First-principles data

In the lab, LiEuH3 (Pm-3m) shows a volume of 10.87 Å³/atom (diffraction). HSE06 predicts that perovskite LiEuH$_{3}$ has a volume in HSE06 of 10.56 Å³ per atom, a coupling of the nearest spins in HSE06 (positive if ferromagnetic) of 2.38 meV, a sum of one spin's couplings in HSE06 of 18.9 meV and a Curie-Weiss temperature in HSE06 of 94 K.
r2SCAN gives In$_{3}$GaP$_{4}$ in P-43m a volume of 24 Å³/atom.
r2SCAN, averaged at 300 K gives Zn$_{3}$BeTe$_{4}$ in P-43m a mean hole mass of 0.53 mₑ.
Experiment gives ZnSe (P63mc) a band gap of 2.83 eV (wurtzite). DD-RSH-CAM with spin-orbit coupling gives wurtzite zinc(II) selenide in P6$_{3}$mc a calculated band gap of 3.0 eV.
In experiments on EuS (Fm-3m), the volume is 26.58 Å³/atom (diffraction) and the Curie-Weiss temperature is 19 K (NaCl type). r2SCAN+U gives rock-salt europium monosulfide in Fm-3m (U: 6.6) a volume in r2SCAN+U of 26.76 Å³ per atom, a coupling of the nearest spins in r2SCAN+U (positive if ferromagnetic) of 0.730 meV, a sum of one spin's couplings in r2SCAN+U of 4.8 meV and a Curie-Weiss temperature in r2SCAN+U of 24 K.
HSE06's form, relaxed predicts that an O-for-N substitution (ON) in zinc-blende aluminum nitride has a defect's donor level in the relaxed hybrid, below the conduction-band bottom of 0.08 eV, a defect's acceptor level in the relaxed hybrid, above the valence-band top of 5.40 eV and a defect's deepest level in the relaxed hybrid, from the nearer band edge of 0.08 eV.
HSE06, on the structure from r2SCAN+rVV10 predicts that KNa$_{2}$Bi in Fm-3m has an electronic permittivity in HSE06 of 9.30.
r2SCAN predicts that zinc(II) oxide has a largest shell's share at the valence band's top of 74 % and a largest shell's share at the conduction band's bottom of 8 %.